Simulation summary

Task: estimate the GGA-PBEsol result for γ-CuI (remark: doubtful).
Answer: static permittivity 7.8
Experiment gives CuI (F-43m) a static permittivity of 6.5 (experimental value quoted from Hanson et al.).